Calculated properties

compound	space group	case	method	calculated band gap [eV]	measured
CdAlBSe4	I-4, no. 82	-	GW (G0W0@r²SCAN)	3.58	-
CsPt2	P6/mmm, no. 191	-	DFT (PBE)	0.00	-
K2SiTeO6	R3	-	r2SCAN meta-GGA	3.95	-
In2AlAsSe3	Cm, no. 8	-	HSE06+D3	1.50	-
dolomite-type BaSn(BO3)2	-	-	r2SCAN meta-GGA	4.58	-
Mn2Ni3Sb2	P-4m2	-	r2SCAN meta-GGA	0.00	-
Ca2O(OH)2	P-3m1, no. 164	-	r²SCAN+rVV10	4.56	-
Zr3Hg2H4	I4/mmm, no. 139	-	r²SCAN+rVV10	0.00	-
Th2ZnP2O2	P-4m2, no. 115	start: r²SCAN	GW (G0W0@r²SCAN)	0.88	-
NaLuTiO4	P-421m	-	HSE06 hybrid DFT	4.19	-
marcasite-type nickel diantimonide	-	-	r²SCAN+rVV10	0.00	-
lithium metathiogermanate	Cmc2_1, no. 36	-	r²SCAN+rVV10	2.79	-
Rb2Pb(SeO3)2	R-3m	-	HSE06 hybrid DFT	4.32	-
SrEuBr2F2	P4mm, no. 99	-	r²SCAN+rVV10	1.32	-
LuThAsTe2	Cmcm	-	r2SCAN meta-GGA	0.00	-
K3Ag3As2	R-3m, no. 166	-	HSE06 hybrid DFT	1.64	-
half-Heusler NaZnAs	-	-	HSE06 hybrid DFT	0.77	-
SrCe4Rh5	Cmcm	-	DFT (PBE)	0.00	-
La3C2N2	I4/mmm, no. 139	-	r²SCAN+rVV10	0.00	-
gamma-tin nitride	-	-	HSE06 hybrid DFT	1.71	band gap = 1.55 eV (γ, spinel)
Li2BaSnS4	I-42m, no. 121	-	r²SCAN+rVV10	2.89	band gap = 3.07 eV (powder)
CsAcMo2O8	I4/m, no. 87	-	HSE06 hybrid DFT	5.43	-
sodium hydroxide	Cmc2_1, no. 36	-	DD-r²SCANH	8.27	-
BaIrSi	P4/nmm, no. 129	-	DFT (PBE)	0.00	-
Cs2BaNb2O7	C2/m	-	HSE06 hybrid DFT	3.42	-
Ruddlesden–Popper Cs2SnI2Cl2	I4/mmm	-	DD-r²SCANH with spin-orbit coupling	2.62	optical gap = 2.62 eV
thorium titanate	C2/m, no. 12	-	HSE06 hybrid DFT	4.68	-
Tl2BrF	R-3m	-	r²SCAN+rVV10	1.66	-
dicobalt phosphide	Fm-3m, no. 225	-	DFT (PBE)	0.00	-
copper(I) perrhenate	P2/c, no. 13	-	r²SCAN+rVV10	0.20	-
antimony phosphate	P2_1/m, no. 11	-	HSE06 hybrid DFT	5.50	-
LiIO2Cl2	Cmcm, no. 63	-	HSE06 hybrid DFT	3.57	-